| compound | symmetry | system | functional | atomic volume [Å^3/atom] | expt. |
|---|---|---|---|---|---|
| KCrF₃ (potassium trifluorochromate(II)) | Pm-3m, cubic | pressurized to 4 GPa | GGA-PBEsol | 13 | KCrF3 (I4/mcm) at ambient pressure: volume = 14.69 Å³/atom (diffraction) |
| K₄PCl | P-6m2, hexagonal | - | GGA-PBEsol | 30 | - |
| KPbCl₃ | Pm-3m, cubic | - | LDA | 33 | - |
| ordered MgS₀.₂₅Se₀.₂₅Te₀.₅ | P-42m, tetragonal | - | r²SCAN | 29 | - |
| ordered Sn₀.₂₅Si₀.₇₅C | P-43m, cubic | uniaxial [111] strain of +0.8% | r²SCAN | 12 | - |
| PbZnS2 | R-3m | - | AM05 | 21 | - |
| ordered Ga₀.₅Al₀.₅As | Cm, monoclinic | - | GGA-PBE | 24 | - |
| ZrGa3 | I4/mmm | - | GGA-PBEsol | 17 | volume = 17.21 Å³/atom (diffraction) |